- tetragonal EuY₂O₄I (P4/mmm): MACE-MPA-0 (machine-learned potential) enthalpy of formation -3.03 eV/atom
- tetragonal Ta₂CrCo intermetallic (I4/mmm): MACE-MPA-0 (machine-learned potential) atomic volume 14.6 A^3/atom
- orthorhombic Sr₂MgGa₇ intermetallic (C222): PET-MAD-S 1.6 (machine-learned potential) θ_D^el 296.0 K
- triclinic Mg₂Ag₂Ga₂SeS₅ (P1): r²SCAN calculated bandgap energy 1.39 eV
- orthorhombic ScAgGaSn intermetallic (Pmmm): GGA-PBEsol enthalpy of formation -0.45 eV/atom
- cubic Ti₂CrFe intermetallic (Fm3̄m): PBEsol+DMFT calculated bandgap energy 0.00 eV
- orthorhombic Mg₂Cd₂Se₃S (Pmm2): DFT-LDA electron effective mass 0.23 m0
- ordered chalcopyrite ZnSnP₂, under an applied pressure of 2 GPa: M06-HF calculated bandgap energy 5.80 eV; vs expt.: ZnSnP2 (chalcopyrite, I-42d) at ambient pressure: band gap 1.6 eV
- monoclinic HfZrGe₂O₈ (Cm), in the unit cell of HfTiGe₂O₈: GGA-PBEsol (remark: without LO-TO splitting) maximum zone-center phonon frequency (no LO-TO splitting) 830 1/cm
- montroydite (HgO) (Pnma), +3.38% shear strain between [100] and [001]: vdW-DF-cx (remark: doubtful: it relaxed to a cell whose proportions differ from the given one's by over 8%) E_strain 1.285 meV/atom, shearing stress 0.830 GPa
- trigonal ytterbium indium antimonide YbIn₂Sb₂ (P3̄m1): r²SCAN lowest Γ-point phonon frequency excluding acoustic modes (imaginary reported as negative) 22.87 1/cm
- MnRu2Sb (R-3m): CHGNet 0.3.0 (machine-learned potential) atomic volume 15.1 A^3/atom
- tetragonal scandium aluminum nitride ScAl₄N₅ (I4̄m2), uniaxial strain ∥ [100]: -0.75%: r²SCAN (remark: without LO-TO splitting) maximum zone-center phonon frequency (no LO-TO splitting) 845 1/cm
- monoclinic InSeI (C2/m): HSE06+D3(BJ) ω_max(Γ) of the simulation cell 231.0 1/cm
- monoclinic Ta₂NbCN₂ (Pm): HSE03+SOC density of states within about 0.2 eV of the Fermi energy 0.183 states/eV per atom
- Nb3Co4Cu (I4/mmm): GGA-PBEsol C33 313.6 GPa, C44 113.6 GPa, ν_VRH 0.340, longitudinal sound velocity v_l (polycrystalline) 6.000 km/s, transverse sound velocity v_t of the polycrystalline aggregate 2.953 km/s, θ_D^el 422.3 K
- Ga2TeSe (Pm): DFT-LDA compression modulus 29 GPa
- beta-MoB₂: r²SCAN density of states within about 0.2 eV of the Fermi energy 0.297 states/eV per atom
- Ba2ZnH6 (P-3m1), +1.2% biaxial strain in the (0001) plane: HSE calculated min. direct gap 2.586 eV
- MoCu (P4/mmm): GGA-PBEsol θ_D^el 354.6 K
- orthorhombic Ta₃Co₂Rh₃ intermetallic (Cmmm): r²SCAN enthalpy of formation -0.30 eV/atom
- orthorhombic Sc₄S₃O₄ (Amm2): optB88-vdW (remark: doubtful: it includes the strain energy of another functional's geometry) enthalpy of formation -3.02 eV/atom
- monoclinic titanium molybdenum niobium carbide TiMoNbC₃ (C2): GGA-PBEsol (remark: doubtful: it relaxed to a cell whose proportions differ from the given one's by over 8%) atomic volume 10.3 A^3/atom
- rhombohedral Cd₂Zn₂SeTe₃ (R3m): HSE enthalpy of formation -0.61 eV/atom